rev-vdW-DF2 predicts that MoVS4 (P-6m2) has a volume of 17.4 Å³ per atom. GGA-PBE predicts that SiGe (P63/mmc) (remark: doubtful) has a density of states within about 0.2 eV of the Fermi level of 0.330 states/eV per atom. RPBE gives LiAg2 (P-62m) (-2.4% uniaxial strain along [1-100]) a volume of 17.0 Å³ per atom. GGA-PBEsol predicts that InAlPAs (Pm) (-1.5% uniaxial strain along [010]) has a mean electron effective mass of 0.09 electron masses. PET-OMat-S (machine-learned potential) predicts that L12 Ni3Pt (Pm-3m, no. 221) has a bulk modulus of 207 GPa. rVV10 gives GaAlP2 (P-4m2) an elastic constant C33 of 123.5 GPa and an elastic constant C44 of 62.50 GPa. GGA-PBE gives SrPbTi2O6 (P4mm, no. 99) (5 GPa) a lattice constant a of 5.527 Å, a lattice constant c of 3.982 Å, a density of 6.643 g/cm³, a mean distance to the nearest neighbour of 2.049 Å, a shortest distance from Ti to its first shell of neighbours of 1.841 Å and a longest distance from Ti to its first shell of neighbours of 1.962 Å. In the lab, BN (hexagonal (layered), P63/mmc) shows a smallest direct gap of 6.42 eV (film, 300 K, photocurrent excitation spectroscopy). LDA predicts that w-BN (P63mc) (-0.8% uniaxial strain along [11-20]) has a calculated smallest direct gap of 8.166 eV. r²SCAN predicts that GeZn3O4 (P4/mmm) (on the lattice of CdZn3O4) has a density of states within about 0.2 eV of the Fermi level of 0.056 states/eV per atom. GGA-PBE predicts that Sr2ZrRuO6 (P4/mmm, no. 123) (2 GPa) has a volume of 13.4 Å³ per atom. GGA-PBEsol gives Cs4ZnHgCl8 (Pm) a mean electron effective mass of 0.78 electron masses. PET-OMAD-S (machine-learned potential) predicts that Mg2AsBr (R-3m, no. 166) has a volume of 22.4 Å³ per atom. In the lab, ZrO2 (phase not stated) shows a formation enthalpy of -1090 kJ/mol (298 K). LAK gives rutile-type ZrO2 (P42/mnm) (remark: doubtful: it includes the strain energy of another functional's geometry) a formation energy of -3.77 eV per atom. WC gives AuAgSn3 (C2, no. 5) a density of states within about 0.2 eV of the Fermi level of 0.378 states/eV per atom. BLYP gives CoRhNiAl3 (P4mm, no. 99) (with the lattice vectors of IrRhNiAl3) a density of states within about 0.2 eV of the Fermi level of 0.448 states/eV per atom, a spin polarisation near the Fermi level of 10.93 % and a largest spin moment on one atom of 0.519 μB. GLLB-SC gives Zr2SiN4 (Pm, no. 6) (remark: doubtful) a hole mass (harmonic mean over directions) of 2.385 m_e. rSCAN gives Hf8N5 (P-4m2, no. 115) a density of states within about 0.4 eV of the Fermi level of 0.417 states/eV per atom. GGA-PBEsol gives In6P5As (Cm, no. 8) a mean electron effective mass of 0.03 electron masses. r2SCAN+D3(BJ) gives Sn5ZnO6 (Pmm2, no. 25) a longest distance from Zn to its first shell of neighbours of 2.023 Å. PBEsol0 gives Al4Te2SeS (P3m1, no. 156) (with the lattice vectors of Ga4Te2SeS) a calculated band gap of 1.99 eV. SevenNet-0 (machine-learned potential) predicts that Co3Sn2Te2 (R-3m, no. 166) has a bulk modulus of 117 GPa. GGA-PBEsol gives Nb2W2Mo (Cm, no. 8) ((001) plane strained biaxially by -1.5%) a calculated band gap of 0.00 eV. r2SCAN+rVV10 predicts that Si2C3 (R3m, no. 160) (3 GPa) has a volume of 9.3 Å³ per atom. r2SCAN+SOC predicts that rock-salt ScBi (Fm-3m) has a calculated band gap of 0.00 eV. GGA-PBEsol predicts that ordered Sn0.3Ge0.3Si0.4 (Imm2, no. 44) (ε_biax = +1.5% in the (001) plane, all other strains zero) has a density of states within about 0.2 eV of the Fermi level of 0.072 states/eV per atom, an energy relative to the unstrained cell of 5.071 meV/atom and a mean in-plane stress, positive in tension of 2.055 GPa. revPBE gives MgSiNSb (P3m1) (-2% uniaxial strain along [0001]) an energy relative to the unstrained cell of 2.657 meV/atom and a uniaxial stress, positive in tension of -2.086 GPa. GGA-PBE gives IrPt2NiSi4 (Pm, no. 6) ((100) plane strained biaxially by +1.5%) a lattice constant a of 5.381 Å, a lattice constant b of 3.589 Å, a lattice constant c of 6.083 Å, a density of 10.65 g/cm³, a mean distance to the nearest neighbour of 2.409 Å and a shortest distance from Si to its first shell of neighbours of 2.375 Å. GGA-PBE gives Ta2PdS6 (C2/m) (-1.5% uniaxial strain along [010]) a density of states within about 0.2 eV of the Fermi level of 0.142 states/eV per atom. CHGNet 0.3.0 (machine-learned potential) predicts that K2NiF4-type distrontium stannate (I4/mmm, no. 139) ((001) plane strained biaxially by -0.5%) has an energy relative to the unstrained cell of 0.423 meV/atom and a mean in-plane stress, positive in tension of -0.894 GPa. WC predicts that CoAg2Al3 (P3m1, no. 156) (FM) has a density of states within about 0.4 eV of the Fermi level of 0.569 states/eV per atom, a spin polarisation near the Fermi level of -27.71 % and a largest spin moment on one atom of 1.021 μB. revPBE+D3 gives CdZn2Te3 (C2221, no. 20) ((100) plane strained biaxially by +1.5%) a volume of 31.3 Å³ per atom. GGA-PBEsol predicts that Sr3Ru2S7 (C2/m, no. 12) has a density of 4.590 g/cm³, a mean distance to the nearest neighbour of 2.486 Å, a lattice constant a of 6.170 Å, a lattice constant b of 6.301 Å, a lattice constant c of 13.16 Å and a β of the conventional cell of 102.9 °.